Calculated properties

| formula | space group | system | method | remark | top optical phonon [cm-1] | lab value |
|---|---|---|---|---|---|---|
| ordered Al₀.₂₅Sc₀.₇₅N | Pmmm, #47 | - | PET-OMat-S (machine-learned potential) | without LO-TO splitting | 673 | - |
| fluorite-type Al₂Cu | - | -3% (001) biaxial strain | PET-OMAD-S (machine-learned potential) | without LO-TO splitting | 326 | - |
| PbTe₃Ti | Amm2, #38 | - | LDA | without LO-TO splitting | 233 | - |
| Ti2MnFe | P4/mmm | +2.25% biaxial strain in the (001) plane, other dimensions held | CHGNet 0.3.0 (machine-learned potential) | without LO-TO splitting | 181 | - |
| ε-InSe | - | -0.8% (0001) biaxial strain | PBE+D3(BJ) | without LO-TO splitting | 226 | unstrained InSe (P-6m2): highest zone-centre phonon 226 cm⁻¹ (Raman scattering) |
| NbSi₄Ti₂V | Pmmm, #47 | - | PET-MAD-S 1.6 (machine-learned potential) | without LO-TO splitting | 421 | - |
| BaClF | P4/nmm, #129 | - | PBEsol | without LO-TO splitting | 283 | - |
| Ag₃Ca₃P₂Sb | P6̄, #174 | - | PBE | without LO-TO splitting | 228 | - |
| Ir₂Pd | I4/mmm, #139 | - | LDA | without LO-TO splitting | 205 | - |
| γ-ZrH | P42/mmc | - | PET-OMat-S (machine-learned potential) | without LO-TO splitting | 1295 | - |
| InO₃Sc | P3m1, #156 | - | LDA | without LO-TO splitting | 575 | - |
| AsB₃P₂ | Cm, #8 | - | GFN1-xTB (tight binding) | without LO-TO splitting | 768 | - |
| hexagonal diamond Si | - | - | LDA | without LO-TO splitting | 506 | highest zone-centre phonon 516 cm⁻¹ (4-layer polytype, powder, Raman at room temperature) |
| antifluorite Mg2Sn | Fm-3m | - | PBE+D3 | without LO-TO splitting | 214 | highest zone-centre phonon 221 cm⁻¹ (antifluorite, ceramic, 300 K, Raman spectroscopy) |
| 1T-PtSe₂ | - | - | LDA | without LO-TO splitting | 220 | - |
| La₂MnS₆Ti | Fm3̄m, #225 | - | SevenNet-l3i5 (machine-learned potential) | without LO-TO splitting | 484 | - |
| Mg6CdSn | P4/mmm | - | SevenNet-0 (machine-learned potential) | without LO-TO splitting | 204 | - |
| ordered Al₀.₅Ga₀.₅As | P4̄m2, #115 | cell parameters taken from AlGaP₂ | LDA | without LO-TO splitting | 426 | - |
| Hf2VRu | P4/mmm | - | MACE-MPA-0 (machine-learned potential) | without LO-TO splitting | 189 | - |
| ordered Cd₀.₅Zn₀.₅Te | P3m1, #156 | - | PBEsol+D3 | without LO-TO splitting | 182 | - |
| CrHf₄N₆Nb | P3̄m1, #164 | - | PET-OMat-S (machine-learned potential) | without LO-TO splitting | 544 | - |
| ordered Ge₀.₃₇₅Si₀.₆₂₅ | Amm2, #38 | -0.8% strain applied along the [010] axis | SevenNet-l3i5 (machine-learned potential) | without LO-TO splitting | 437 | - |
| chalcopyrite MgSiAs2 | I-42d | - | PBEsol | without LO-TO splitting | 389 | - |
| ordered Ta₁.₅Nb₀.₅Se₅ | Pmm2, #25 | - | SevenNet-0 (machine-learned potential) | without LO-TO splitting | 257 | - |
| ordered Sc₂Se₁.₅Te₁.₅ | P2/m, #10 | - | PET-OMAD-S+D3(BJ) (machine-learned potential) | without LO-TO splitting | 297 | - |
| ordered MgS₀.₅Se₀.₅ | P4̄m2, #115 | +2% (001) biaxial strain | PBEsol | without LO-TO splitting | 318 | - |
| HgZnS2 | P3m1 | - | PET-MAD-S 1.6 (machine-learned potential) | without LO-TO splitting | 323 | - |
| ordered Cs₀.₅Na₀.₅Cd₄Bi₃ | Pmmm, #47 | - | PET-OMat-S (machine-learned potential) | without LO-TO splitting | 114 | - |
| Mg2CdZn3O6 | Cm | -2.25% uniaxial strain along [001], other dimensions held | r²SCAN | without LO-TO splitting | 607 | - |
| marcasite-type OsSb₂ | - | +2% strain applied along the [100] axis | optB88-vdW | without LO-TO splitting | 215 | - |
| In₂O | Pn3̄m, #224 | - | WC | without LO-TO splitting | 316 | - |
| ordered Hf₀.₅Zr₀.₅O₂ | P4̄m2, #115 | -0.5% strain applied along the [001] axis | PET-OMAD-S (machine-learned potential) | without LO-TO splitting | 643 | - |